Computed values

With DFT-HSE06, we obtain for Sr5AgO6 (space group C2/m) a density of states within about 0.4 eV of the Fermi energy of 0.245 states/eV per atom.

Calculations on C-site O in C1 Hf3 N2 Nb1 (space group I4mm, #107) (site fraction 1/5) with DFT-PBEsol yield a density of states within about 0.4 eV of the Fermi energy of 0.424 states/eV per atom.

With r2SCAN+SOC, we obtain for Ca2ZnGa7 (space group P-4m2) a density of states within about 0.4 eV of the Fermi energy of 0.213 states/eV per atom.

Calculations on a neutral F interstitial in TiPt3Se8 (space group P-3m1) (36-atom cell, from the pure elements) with DFT-r2SCAN (remark: doubtful: it includes the strain energy of another functional's geometry) yield a defect formation enthalpy ΔHf of -1.83 eV.

Calculations on the B19 VPt (001) surface (d_slab = 4.7 Å) with DFT-PBEsol yield a density of states within about 0.2 eV of the Fermi energy of 1.278 states/eV per atom.

With DFT-PBEsol, we obtain for the (100) surface of PtAgCu2 (space group I4/mmm) (8.0 Å film) (remark: doubtful) a density of states within about 0.2 eV of the Fermi energy of 0.384 states/eV per atom.

With optB88-vdW, we obtain for the Al1 Nb1 Ni2 (110) surface (space group P4/mmm, #123) (d_slab = 5.9 Å) (remark: doubtful: it includes the strain energy of another functional's geometry) a surface energy of 2.15 J/m^2.

With PET-OMat-S+D3(BJ) (machine-learned potential), we obtain for W substituting for Ti in ZrTi2H4 (space group Fd-3m) (1 in 16) a substitutional energy of 1.20 eV.

With BEEF-vdW, we obtain for Au1 In8 (space group I4/mmm, #139) (remark: doubtful: it includes the strain energy of another functional's geometry) a formation energy of 0.01 eV/atom.

With PET-OMat-S (machine-learned potential), we obtain for neutral interstitial Ge in Ga2 Ge1 Mn2 (space group P3̄m1, #164) (30-atom simulation cell, with respect to the elemental phases) a defect formation enthalpy ΔHf of 1.42 eV.

Calculations on the (11-20) surface of BaHfAs2 (space group R-3m) (8.0 Å film) with HISS+SOC yield an E_vac − E_CBM of 2.82 eV.

With PET-OMat-S (machine-learned potential), we obtain for UB2 (space group P6/mmm) a volume per atom of 11.0 Å³/atom. When UB2 (P6/mmm) is measured, the volume is 11.28 Å³/atom (diffraction).

With SevenNet-l3i5 (machine-learned potential), we obtain for the Cu3 Pd3 Pt1 (0001) surface (space group R3̄, #148) (d_slab = 8.7 Å) a surface energy of 1.20 J/m^2.

With DFT-HSE06, we obtain for a neutral La vacancy in La1 Mg1 Pd2 (space group R3̄m, #166) (64-atom simulation cell, with respect to the elemental phases) (remark: doubtful: it includes the strain energy of another functional's geometry) a defect formation enthalpy ΔHf of 3.82 eV.

With DFT-r2SCAN, we obtain for the F2 H3 K5 (010) surface (space group C2/m, #12) (d_slab = 3.8 Å) a VBM depth below vacuum of 3.58 eV.

Calculations on Nb6 S3 Se1 Si3 Te2 (space group P31m, #157) with DFT (LDA) (remark: doubtful: it includes the strain energy of another functional's geometry) yield a formation energy of -0.62 eV/atom.